PBEsol predicts that ScSb2S4Br (C2/m) (remark: doubtful: it relaxed to a cell whose proportions differ from the given one's by over 8%) has a volume of 23.0 Å³ per atom. r2SCAN predicts that orthorhombic KBeN (#64) has a volume of 13.6 Å³ per atom. PBEsol gives orthorhombic CsMgAgSe2 (#67) a volume of 29.1 Å³ per atom. BEEF-vdW gives tetragonal In2Al2SbAs3 (#115) a volume of 28.3 Å³ per atom. PET-OMAD-S+D3(BJ) (machine-learned potential) predicts that rhombohedral ScGaAl2N4 (#160) has a volume of 11.4 Å³ per atom. SOGGA11 predicts that tetragonal B2NP (#122) (-2.4% biaxial strain in the (001) plane) has a volume of 8.1 Å³ per atom. SCAN predicts that tetragonal YHf2Rh3 (#123) has a volume of 17.9 Å³ per atom. r2SCAN gives tetragonal RhCu2Zn3 (#123) a volume of 12.8 Å³ per atom. PET-OMat-S (machine-learned potential) predicts that ScIrCoAl (I-4m2) has a volume of 14.4 Å³ per atom. HSE06 predicts that CaPb2SnTe4 (P2/m) (+2.4% uniaxial strain along [001]) has a volume of 33.9 Å³ per atom. HSE06 predicts that tetragonal LaNi2Ga2 (#139) has a volume of 17.7 Å³ per atom. As measured, CuAlS2 (I-42d) has a volume of 18.38 Å³/atom (diffraction). HSE06 predicts that chalcopyrite CuAlS2 has a volume of 18.7 Å³ per atom.